[HSE] In₂Al₃GaAs₄P₂ (Cm), 3 GPa: cell parameter a = 20.94 Å, b-axis length = 4.010 Å, c-axis lattice parameter = 6.943 Å, mass density = 4.478 g cm⁻³, nearest-neighbor distance averaged over all atoms = 2.435 Å, smallest first-neighbour distance of phosphorus = 2.412 Å
[optB88-vdW] CuRuCo₄Ni₄ (P2/m) (remark: doubtful: it includes the strain energy of another functional's geometry): heat of formation = 0.08 eV atom⁻¹
[GGA-PBEsol] BaMgAg (P6̄m2): directionally averaged resistivity–mean free path product = 16.78 10⁻¹⁶ Ω m², (ρλ)_ab = 14.68 10⁻¹⁶ Ω m², c-axis resistivity–mean free path product = 23.52 10⁻¹⁶ Ω m², Hill-averaged Poisson ratio = 0.365, longitudinal sound speed in the polycrystalline material = 2.799 km/s, v_t (polycrystal) = 1.292 km/s
[MACE-MPA-0 (machine-learned potential)] chalcopyrite CdSnP₂, +3% shear, axes [110] and [001] (remark: without LO-TO splitting): highest phonon wavenumber at q = 0 (without LO–TO splitting) = 315 1/cm
[r²SCAN] HfSe₂ (Pnma) (remark: without LO-TO splitting): highest phonon wavenumber at q = 0 (without LO–TO splitting) = 220 1/cm
[GGA-PBEsol] NaLaBi₂O₆ (R3): bulk modulus K = 95 GPa
[r2SCAN+D3(BJ)] Sr₂SBr₂ (R3̄m): lowest zone-center optical phonon frequency (negative if imaginary) = 57.65 1/cm
[HSE] NiCuPb₂ (P3̄m1): calculated energy band gap = 0.00 eV
[HISS] InBiSb2Se2Te4 (Pm): calculated energy band gap = 0.56 eV
[PBEsol+DMFT] MnSe₂ (P6₃/mmc), same cell size and shape as VSe₂: calculated energy band gap = 0.00 eV
[r²SCAN] LaCoC2 (Amm2): density of electronic states g(E) within roughly 0.2 eV on either side of the Fermi level = 0.325 states/eV per atom, Fermi-surface average of v_F = 1.978 10⁵ m/s
[r²SCAN] BaZrO₃ (I4/mcm) (remark: doubtful): mean atomic volume = 14.9 Å3/atom; vs experimental value: BaZrO3 (Pm-3m): volume = 14.73 Å³/atom (diffraction)
[MACE-MPA-0 (machine-learned potential)] CoPt2Al4 (R-3m), +2.4% biaxial strain in the (0001) plane, other dimensions held: lowest zone-center optical phonon frequency (negative if imaginary) = 64.86 1/cm
[r²SCAN] Sr₅EuMg₂Ag₄ (I4/mmm): elastic stiffness coefficient c13 = 21.58 GPa, elastic stiffness coefficient c33 = 34.45 GPa, elastic stiffness coefficient c44 = 16.08 GPa, largest local magnetic moment (spin contribution) = 6.994 μ_B, Hill-averaged Poisson ratio = 0.296, longitudinal sound speed in the polycrystalline material = 3.068 km/s
[rVV10] AgZnCl₃ (Cmc2₁): lowest zone-center optical phonon frequency (negative if imaginary) = 19.11 1/cm
[PET-OMat-S+D3(BJ) (machine-learned potential)] Sn₂PtS₃Se₃ (P3m1) (remark: without LO-TO splitting): highest phonon wavenumber at q = 0 (without LO–TO splitting) = 320 1/cm